Relaxed structures from a DFT study of Pt on Ga's site in ZnInGaO4 (R3m); ordered model, Pt relaxed off the site

They can include metastable forms, forms that only their symmetry keeps from distorting, and reference structures, such as a clean host or a free molecule. Many lattices were held, and may come from another functional.

A supercell with the defect (8 Ga, 9 In, 36 O, 1 Pt and 9 Zn atoms, charge -1), relaxed in r2SCAN:
63
Lattice="-4.9757 -8.6182 0 -9.9514 0 0 3.3171 -3.8303 -8.603" pbc="T T T"
Zn -8.277 -6.695 -8.581
Zn -4.889 -6.748 -8.436
O -8.317 -10.511 -8.067
O -5.042 -10.543 -8.097
O -1.642 -10.544 -8.06
O -3.139 -7.773 -8.128
O -6.64 -7.69 -8.084
O 0.014 -7.672 -8.063
O -4.956 -4.762 -8.095
O 1.656 -4.768 -8.05
O -1.674 -4.719 -8.08
O -5.132 -6.605 -6.165
Ga -5.089 -10.569 -6.066
Ga -11.626 -10.502 -6.071
Ga -8.319 -10.518 -6.079
O -3.438 -9.853 -6.123
O -9.937 -9.589 -6.073
O -6.678 -9.57 -6.09
Pt -2.895 -7.924 -6.097
Ga -9.992 -7.666 -6.087
Ga -6.648 -7.636 -6.096
O -8.319 -6.698 -6.103
O -1.507 -6.47 -6.103
Ga -8.292 -4.776 -6.072
Ga -5.01 -4.779 -6.091
Ga -1.689 -4.671 -6.066
O -6.645 -3.806 -6.099
O -3.354 -3.794 -6.097
O -0.011 -3.824 -6.092
O -3.182 -7.767 -4.089
O -9.933 -7.664 -4.128
O -6.63 -7.687 -4.132
O -8.293 -4.772 -4.117
O -4.962 -4.773 -4.114
O -1.666 -4.726 -4.086
O -6.633 -1.936 -4.1
O -3.308 -1.917 -4.11
O -0.029 -1.932 -4.07
In -4.938 -6.727 -3.159
In -9.946 -9.574 -3.07
In -11.577 -6.691 -3.061
In -8.274 -6.706 -3.077
In -13.248 -9.626 -2.977
In -6.631 -9.578 -3.029
In -9.942 -3.818 -2.994
In -6.619 -3.845 -3.017
In -3.314 -3.823 -3.025
O -11.569 -8.615 -1.986
O -8.282 -8.614 -2
O -4.956 -8.596 -2
O -9.934 -5.75 -2.008
O -6.607 -5.787 -2.022
O -3.318 -5.774 -2.018
O -4.957 -2.856 -1.983
O -8.257 -2.907 -1.899
O -1.664 -2.861 -1.944
Zn -14.913 -8.617 -0.018
Zn -11.619 -8.583 -0.033
Zn -8.295 -8.61 -0.033
Zn -6.651 -5.851 -0.046
Zn -9.982 -5.746 -0.039
Zn -3.344 -5.74 -0.041
Zn -4.908 -2.798 -0.013

A supercell with the defect (24 Ga, 25 In, 100 O, 1 Pt and 25 Zn atoms, charge -1), relaxed in r2SCAN:
175
Lattice="-8.2929 -4.7879 8.603 0 9.5758 8.603 -8.2929 4.7879 -8.603" pbc="T T T"
Ga -9.957 3.84 -6.055
Ga -6.648 3.837 -6.059
O -8.301 4.791 -6.09
Ga -8.306 6.701 -6.055
O -9.947 3.845 -4.097
O -6.653 3.839 -4.1
O -8.305 6.689 -4.097
In -13.27 1.907 -3.063
In -8.288 10.536 -3.063
In -9.956 1.912 -3.049
In -6.64 1.92 -3.029
In -3.323 1.917 -3.036
In -11.594 4.788 -2.99
In -8.296 4.788 -2.976
In -4.984 4.788 -3.029
In -9.945 7.644 -2.99
In -6.635 7.664 -3.049
O -8.308 2.845 -1.97
O -11.625 2.851 -1.998
O -4.978 2.872 -1.971
O -6.62 5.769 -1.97
O -8.283 8.64 -1.998
O -9.932 5.732 -1.888
Zn -3.319 0.002 -0.005
Zn -0.009 0.003 -0.008
Zn -11.658 2.846 -0.029
Zn -8.329 2.76 0.009
Zn -4.975 2.87 0.006
Zn -1.663 2.871 -0.005
Zn -13.261 5.733 -0.013
Zn -6.556 5.83 0.009
Zn -11.597 8.615 -0.013
Zn -8.296 8.671 -0.028
Zn -9.877 5.7 0.165
O -10.041 1.856 0.517
O -11.634 4.738 0.513
O -8.109 4.679 0.482
O -9.922 7.704 0.513
O -6.63 7.765 0.517
O -13.316 1.892 0.555
O -6.61 1.894 0.557
O -3.304 1.906 0.553
O -4.947 4.775 0.557
O -8.298 10.583 0.555
O -10.11 5.835 2.41
Ga -11.635 -0.983 2.529
Ga -8.293 -0.954 2.525
Ga -4.981 -0.952 2.536
O -9.987 -0.055 2.512
O -13.281 -0.01 2.52
O -6.634 -0.003 2.515
O -3.317 -0.004 2.516
Ga -10.079 1.843 2.527
Ga -13.307 1.907 2.531
Ga -3.298 1.902 2.545
Ga -6.639 1.95 2.529
O -8.425 2.598 2.468
O -4.924 2.841 2.531
O -14.952 2.873 2.528
O -11.669 2.863 2.509
O -1.657 2.872 2.515
Pt -7.855 4.533 2.506
Ga -14.937 4.787 2.524
Ga -11.618 4.793 2.502
Ga -5.01 4.772 2.529
Ga -1.668 4.787 2.536
O -13.294 5.738 2.506
O -3.315 5.744 2.514
O -6.464 5.994 2.468
Ga -13.255 7.651 2.519
Ga -9.962 7.663 2.502
Ga -3.322 7.657 2.525
Ga -6.638 7.804 2.527
O -11.618 8.642 2.506
O -8.316 8.672 2.509
O -4.948 8.674 2.511
Ga -11.616 10.54 2.524
Ga -8.306 10.568 2.531
Ga -4.967 10.565 2.529
O -9.965 11.51 2.528
O -6.633 11.504 2.52
O -11.632 -0.965 4.492
O -8.301 -0.961 4.48
O -4.963 -0.959 4.487
O -13.284 1.904 4.487
O -10 1.883 4.507
O -6.625 1.905 4.486
O -3.284 1.894 4.517
O -8.146 4.701 4.518
O -14.923 4.788 4.479
O -11.605 4.763 4.472
O -4.964 4.783 4.485
O -1.652 4.775 4.487
O -13.265 7.657 4.471
O -9.929 7.666 4.472
O -6.633 7.715 4.507
O -3.32 7.666 4.48
O -11.61 10.527 4.479
O -8.293 10.55 4.487
O -4.981 10.553 4.492
In -6.628 -0.009 5.539
In -4.968 2.867 5.547
In -13.252 5.741 5.538
In -9.915 5.723 5.451
In -3.308 5.743 5.539
In -11.599 8.604 5.538
In -1.658 8.619 5.55
In -8.295 -2.876 5.55
In -9.966 -0.01 5.563
In -8.281 2.833 5.578
In -11.613 2.865 5.561
In -6.596 5.752 5.578
In -14.922 8.614 5.553
In -8.29 8.622 5.561
In -4.976 8.633 5.563
O -9.95 -1.921 6.621
O -6.638 -1.924 6.608
O -8.291 0.932 6.623
O -11.619 0.952 6.639
O -4.985 0.951 6.619
O -13.259 3.837 6.609
O -9.933 3.842 6.597
O -6.602 3.81 6.644
O -3.318 3.839 6.619
O -14.917 6.702 6.609
O -11.581 6.684 6.584
O -8.295 6.679 6.597
O -4.955 6.712 6.623
O -1.654 6.708 6.608
O -13.264 9.565 6.609
O -9.954 9.561 6.609
O -6.636 9.584 6.639
O -3.313 9.575 6.621
Zn -6.657 -1.918 8.581
Zn -11.602 0.956 8.611
Zn -8.292 0.952 8.596
Zn -9.946 3.836 8.571
Zn -6.619 3.82 8.599
Zn -13.248 3.871 8.58
Zn -14.926 6.719 8.582
Zn -11.598 6.695 8.55
Zn -8.296 6.694 8.571
Zn -4.972 6.703 8.595
Zn -1.668 6.721 8.581
Zn -9.978 9.536 8.58
Zn -13.284 9.564 8.582
Zn -6.63 9.567 8.611
O -8.302 -2.875 9.165
O -9.943 -0.005 9.164
O -6.642 -0.01 9.154
O -11.605 2.884 9.154
O -8.295 2.87 9.152
O -4.96 2.862 9.158
O -9.951 5.744 9.158
O -6.635 5.746 9.152
O -13.263 5.782 9.151
O -3.313 5.754 9.154
O -14.941 8.624 9.165
O -11.64 8.592 9.151
O -8.302 8.607 9.154
O -4.969 8.611 9.164
O -1.662 8.624 9.165
O -8.299 0.96 11.119
Ga -8.292 2.873 11.123
O -9.949 3.828 11.117
O -6.629 3.826 11.1
Ga -9.945 5.74 11.129
Ga -6.636 5.742 11.123
O -11.599 6.695 11.128
O -8.291 6.7 11.117
O -4.982 6.705 11.119
O -8.288 2.878 13.079
O -9.953 5.745 13.087
O -6.638 5.736 13.079
O -8.291 4.785 15.221

A supercell with the defect (8 Ga, 9 In, 36 O, 1 Pt and 9 Zn atoms, charge -1), relaxed in HSE06:
63
Lattice="-4.9688 -8.6062 0 -9.9376 0 0 3.3125 -3.825 -8.6122" pbc="T T T"
Zn -8.268 -6.692 -8.595
Zn -4.892 -6.74 -8.448
O -8.305 -10.503 -8.065
O -5.029 -10.533 -8.097
O -1.644 -10.536 -8.058
O -3.142 -7.764 -8.111
O -6.636 -7.688 -8.083
O 0.012 -7.665 -8.059
O -4.949 -4.757 -8.093
O -1.671 -4.725 -8.081
O 1.652 -4.768 -8.047
O -5.148 -6.589 -6.165
Ga -5.076 -10.558 -6.068
Ga -11.616 -10.498 -6.072
Ga -8.311 -10.508 -6.079
O -3.433 -9.836 -6.109
O -9.93 -9.579 -6.074
O -6.668 -9.566 -6.086
Pt -2.902 -7.911 -6.093
Ga -9.976 -7.655 -6.086
Ga -6.643 -7.631 -6.094
O -8.308 -6.694 -6.098
O -1.509 -6.472 -6.093
Ga -8.284 -4.775 -6.071
Ga -5.005 -4.776 -6.09
Ga -1.686 -4.678 -6.068
O -6.638 -3.807 -6.093
O -3.347 -3.795 -6.092
O -0.018 -3.822 -6.09
O -3.178 -7.759 -4.093
O -9.919 -7.66 -4.125
O -6.622 -7.681 -4.128
O -8.284 -4.772 -4.116
O -4.956 -4.773 -4.11
O -1.664 -4.727 -4.082
O -6.623 -1.938 -4.099
O -3.308 -1.919 -4.109
O -0.031 -1.936 -4.066
In -4.933 -6.722 -3.159
In -9.933 -9.567 -3.071
In -11.563 -6.689 -3.066
In -8.264 -6.703 -3.081
In -13.231 -9.616 -2.989
In -6.623 -9.571 -3.037
In -9.93 -3.819 -3
In -6.612 -3.844 -3.025
In -3.31 -3.824 -3.033
O -11.555 -8.61 -1.996
O -8.27 -8.608 -2.009
O -4.949 -8.591 -2.012
O -6.602 -5.781 -2.032
O -3.314 -5.771 -2.026
O -9.922 -5.749 -2.018
O -4.951 -2.86 -1.994
O -1.664 -2.862 -1.956
O -8.248 -2.906 -1.915
Zn -14.894 -8.612 -0.022
Zn -11.601 -8.579 -0.036
Zn -8.286 -8.604 -0.034
Zn -6.639 -5.838 -0.049
Zn -9.966 -5.746 -0.041
Zn -3.34 -5.737 -0.04
Zn -4.908 -2.809 -0.017

A supercell with the defect (8 Ga, 9 In, 36 O, 1 Pt and 9 Zn atoms, charge -1), relaxed in PBEsol:
63
Lattice="-4.9748 -8.6167 0 -9.9497 0 0 3.3166 -3.8296 -8.5971" pbc="T T T"
Zn -8.28 -6.699 -8.569
Zn -4.885 -6.755 -8.427
O -8.318 -10.513 -8.063
O -5.042 -10.547 -8.093
O -1.646 -10.546 -8.053
O -3.134 -7.781 -8.104
O -6.639 -7.692 -8.076
O 0.008 -7.674 -8.056
O -4.957 -4.768 -8.088
O -1.674 -4.727 -8.075
O 1.653 -4.771 -8.044
O -5.116 -6.618 -6.161
Ga -5.093 -10.572 -6.059
Ga -11.632 -10.494 -6.064
Ga -8.32 -10.521 -6.072
O -3.448 -9.842 -6.12
O -9.936 -9.593 -6.066
O -6.679 -9.573 -6.082
Pt -2.899 -7.928 -6.086
Ga -10.003 -7.67 -6.08
Ga -6.646 -7.635 -6.089
O -8.323 -6.703 -6.098
O -1.528 -6.476 -6.09
Ga -8.293 -4.78 -6.065
Ga -5.014 -4.787 -6.085
Ga -1.693 -4.675 -6.059
O -6.648 -3.806 -6.093
O -3.357 -3.799 -6.092
O -0.016 -3.828 -6.086
O -3.176 -7.777 -4.091
O -9.932 -7.667 -4.121
O -6.629 -7.689 -4.126
O -8.295 -4.776 -4.109
O -4.962 -4.78 -4.108
O -1.666 -4.73 -4.076
O -6.636 -1.941 -4.094
O -3.308 -1.924 -4.102
O -0.027 -1.937 -4.059
In -4.936 -6.732 -3.154
In -9.946 -9.578 -3.066
In -11.575 -6.695 -3.054
In -8.274 -6.71 -3.071
In -13.246 -9.631 -2.966
In -6.63 -9.582 -3.022
In -6.62 -3.85 -3.016
In -9.942 -3.822 -2.984
In -3.315 -3.828 -3.018
O -11.568 -8.619 -1.98
O -8.282 -8.618 -1.997
O -4.955 -8.598 -1.994
O -9.932 -5.755 -2.001
O -6.606 -5.791 -2.019
O -3.319 -5.78 -2.013
O -4.96 -2.862 -1.981
O -8.254 -2.915 -1.889
O -1.666 -2.866 -1.936
Zn -14.912 -8.62 -0.013
Zn -11.618 -8.587 -0.029
Zn -8.297 -8.614 -0.032
Zn -6.653 -5.855 -0.046
Zn -9.982 -5.75 -0.035
Zn -3.346 -5.743 -0.036
Zn -4.911 -2.804 -0.014
